First-principles data

3R-WS2 in R3m, sheet, 1 layer; rev-vdW-DF2; IP: 5.91 eV; vs measured: WS2 (R3m): ionisation energy = 5.74 eV (film, 1 layer)